GGA-PBEsol predicts that TaTiW₃ (I4mm, #107) has an atomic volume of 16.0 Å^3/atom. GGA-PBEsol gives rocksalt tantalum(IV) carbide (Fm3̄m, #225) (remark: without LO-TO splitting) a highest phonon wavenumber at q = 0 (without LO–TO splitting) of 563 cm-1. r²SCAN predicts that Ba2H3Br (P-3m1) (+3% shear strain between [11-20] and [1-100]) has a strain energy of 1.292 meV atom⁻¹ and a shear stress component of 0.631 GPa. r2SCAN50 predicts that RbH₂PO₃S (Cm, #8) (on the lattice of KH2PO3S) has a calculated Eg (direct) of 8.997 eV. r²SCAN predicts that SrCaZnGa (Amm2, #38) has a D_calc of 3.843 g/cm³, a mean nearest-neighbor separation of 2.934 Å, an a of 4.555 Å, a b lattice parameter of 4.130 Å, a unit cell dimension c of 12.07 Å and an avg. NN distance at the Zn site (2 neighbors) of 2.678 Å. GGA-PBEsol predicts that NbRhCu (I4mm, #107) has a ΔHf of -0.22 eV atom⁻¹. HSE predicts that manganese aluminum (Pm3̄m, #221) (+1% biaxial strain in the (111) plane) has an atomic volume of 15.2 Å^3/atom. LAK gives TiPt₂Ag (I4/mmm, #139) a D(E) averaged from about 0.2 eV below to about 0.2 eV above EF of 0.460 states/eV per atom and a mean carrier speed at the Fermi energy of 4.569 10⁵ m/s. MACE-MPA-0 (machine-learned potential) gives Sr₂Bi₂O₇ (Imma, #74) an atomic volume of 15.8 Å^3/atom. GGA-PBEsol predicts that NbMo₂Si₆ (C222, #21) (-2% biaxial strain in the (001) plane) (remark: without LO-TO splitting) has a highest phonon wavenumber at q = 0 (without LO–TO splitting) of 426 cm-1. HSE predicts that Sc₃Ir₂Sn₃ (P6̄2m, #189) (remark: doubtful: it includes the strain energy of another functional's geometry) has a ΔHf of -0.87 eV atom⁻¹. HSE06+D3(BJ) gives mercury(I) nitrite (P2₁/c, #14) (at 3 GPa) a calculated Eg (direct) of 3.069 eV. r²SCAN predicts that MgCd₄ZnTe₆ (P3m1, #156) (remark: without LO-TO splitting) has a highest phonon wavenumber at q = 0 (without LO–TO splitting) of 268 cm-1. MACE-MPA-0 (machine-learned potential) gives Sc₂NiAl₈ (P4/mmm, #123) a shear modulus (VRH average) of 67.19 GPa, a Young's modulus (Voigt–Reuss–Hill average) of 165.4 GPa, a single-crystal elastic constant C11 of 183.9 GPa, a single-crystal elastic constant C12 of 53.94 GPa, a single-crystal elastic constant C13 of 65.48 GPa and a single-crystal elastic constant C33 of 185.2 GPa. PET-OMat-S (machine-learned potential) gives Hf₂Ge (I4/mcm, #140) (+1.5% uniaxial strain along [100]) a strain energy of 2.459 meV atom⁻¹ and a uniaxial tensile stress (negative in compression) of 2.782 GPa. GGA-PBEsol predicts that NaLiRb₂S₂ (C2, #5) has a calculated bandgap of 1.86 eV. r²SCAN predicts that BaPd₂Sn₂ (C2/m, #12) (+1.6% uniaxial strain along [100]) has an a of 11.79 Å, a b lattice parameter of 4.722 Å, a unit cell dimension c of 4.921 Å, a D_calc of 7.650 g/cm³, a mean nearest-neighbor separation of 2.819 Å and a shortest Pd–neighbor distance in the first coordination shell of 2.676 Å. GGA-PBEsol gives K₄InI₅ (I4/m, #87) a single-crystal elastic constant C33 of 32.82 GPa, a single-crystal elastic constant C44 of 3.08 GPa, a highest Γ-point phonon frequency of the simulation cell of 109.9 cm-1, a Poisson's ratio from the Hill-averaged bulk and shear moduli of 0.302, a longitudinal wave speed cL in a polycrystal of 2.451 km s⁻¹ and a transverse elastic wave velocity in the polycrystal of 1.306 km s⁻¹. rev-vdW-DF2 gives trigonal Se (P3121) (remark: doubtful: two programs disagree under rev-vdW-DF2) an atomic volume of 25.9 Å^3/atom. When it is measured, the volume is 26.10 Å³/atom (diffraction). GGA-PBEsol predicts that In₂GaAlAs₄ (Cm, #8) has an atomic volume of 25.4 Å^3/atom. r2SCAN+SOC gives Sr₄BaS₅ (I4/mmm, #139) (remark: doubtful: it includes the strain energy of another functional's geometry) a ΔHf of -2.46 eV atom⁻¹. vdW-DF-cx gives Ca₂LaTaO₆ (R3̄, #148) (remark: doubtful: it includes the strain energy of another functional's geometry) a ΔHf of -3.28 eV atom⁻¹. HSE predicts that MgTiNi₂ (Fm3̄m, #225) (remark: without LO-TO splitting) has a highest phonon wavenumber at q = 0 (without LO–TO splitting) of 333 cm-1. GGA-PBEsol gives Sc₂SnSiO₇ (Cm, #8) a ΔHf of -2.83 eV atom⁻¹.